{"formula": "(H3O)MgZr2(HSO4)(SO4)5·3H2O", "sg": "P1, triclinic", "xc": "r²SCAN+rVV10", "net spin moment [μB/atom]": 0.00}
{"formula": "ordered CeSe0.5S0.5(110) surface", "sg": "P4/mmm, tetragonal", "xc": "r2SCAN", "surface energy per unit area [J/m²]": 0.62}
{"formula": "CuCsO", "sg": "I4/mmm, tetragonal", "xc": "r²SCAN+rVV10", "formation energy per atom [eV/atom]": -1.09}
{"formula": "Pt5YSi", "sg": "P4/mmm, tetragonal", "xc": "r2SCAN", "formation energy per atom [eV/atom]": -0.98}
{"formula": "strontium orthotellurate", "sg": "P2_1/c, monoclinic", "xc": "r²SCAN+rVV10", "formation energy per atom [eV/atom]": -2.62}
{"formula": "SnFe3Si", "sg": "R-3m, rhombohedral", "xc": "r2SCAN", "net spin moment [μB/atom]": 1.31}
{"formula": "Hf5Si3N(11-22) surface", "sg": "P6_3/mcm, hexagonal", "xc": "PBEsol", "surface energy per unit area [J/m²]": 2.17}
{"formula": "SnCu2Se2S", "sg": "Cmc2_1, orthorhombic", "xc": "r2SCAN", "ρ [g cm⁻³]": 5.44, "E_hull (compound itself excluded from the hull) [meV atom⁻¹]": 40, "cohesive energy [eV/atom]": 3.52}
{"formula": "PtIn31Te16Se32", "sg": "Cm", "xc": "r²SCAN+rVV10", "formation energy per atom [eV/atom]": -0.55}
{"formula": "InFe3(111) surface", "sg": "Pm-3m, cubic", "xc": "BEEF-vdW, on RPBE's structures", "ΔE_ads of O* (DFT, BEEF-vdW) [eV]": -0.61}
{"formula": "wolframite-type magnesium tungstate", "sg": "P2/c, monoclinic", "xc": "r2SCAN", "electron polaron level below the CBM [eV]": 1.25, "electron self-trapping energy [eV]": 0.39}
{"formula": "InAsSe", "sg": "Pm, monoclinic", "xc": "G0W0 with spin-orbit coupling", "calculated VBM–CBM gap [eV]": 1.77}
{"formula": "tetragonal PbTiO3", "sg": "P4mm", "xc": "HSE06", "calculated VBM–CBM gap [eV]": 3.06}
{"formula": "Ru2Y5", "sg": "C2/c, monoclinic", "xc": "r2SCAN", "formation energy per atom [eV/atom]": -0.32, "experimental value": "formation enthalpy = -191.1 kJ/mol (powder, direct synthesis calorimetry at 1473 K)"}
{"formula": "Ca8La8Mn7Fe8VO48", "sg": "P1", "xc": "r²SCAN+U", "bulk modulus K [GPa]": 185}
{"formula": "Ti2ZrC2", "sg": "R-3m, rhombohedral", "case": "dilute Cu impurity", "xc": "LDA", "C-site substitutional solution enthalpy of Cu [eV]": 0.62, "heat of solution of copper on the carbon sublattice at the solubility limit [eV]": 0.99, "ΔV per Cu-for-C substitution [Å³]": 7.1}
{"formula": "Sc3SiTe2", "sg": "I4/mmm, tetragonal", "xc": "r2SCAN", "net spin moment [μB/atom]": 0.00}
{"formula": "magnesium metasilicate post-perovskite", "xc": "r2SCAN", "formation energy per atom [eV/atom]": -2.83, "experimental value": "MgSiO3 (I): formation enthalpy = -1548.9 kJ/mol, or -3.2107 eV/atom (298.15 K, HF solution calorimetry)"}
{"formula": "BeCdSe2", "sg": "I-42d, tetragonal", "xc": "the study of doping limits (r²SCAN, against HSE06's band edges)", "E_CBM − E_pin for n-type doping [eV]": 0.183, "E_F − E_V at the p-type doping limit [eV]": -0.38}
{"formula": "clinosafflorite (cobalt diarsenide)", "xc": "HSE06", "calculated E_g (direct) [eV]": 0.39, "experimental value": "band gap = 0.35 eV (thermal gap, approximate)"}
{"formula": "ZnAg2GeTe4", "sg": "I-4, tetragonal", "xc": "HSE06", "calculated E_g (direct) [eV]": 0.86, "calculated E_g (with SOC) [eV]": 0.63}
{"formula": "AlPdY(210) surface", "sg": "Pnma, orthorhombic", "xc": "r2SCAN", "vacuum work function [eV]": 3.61}
{"formula": "IrMoTa2(211) surface", "sg": "Fm-3m, cubic", "xc": "r2SCAN", "vacuum work function [eV]": 4.10}
{"formula": "arsenic trioxide", "sg": "P2_1, monoclinic", "xc": "r²SCAN+D4", "formation energy per atom [eV/atom]": -1.29, "experimental value": "As4O6 (monoclinic, P21/c): formation enthalpy = -312.8 kcal/mol (298 K)"}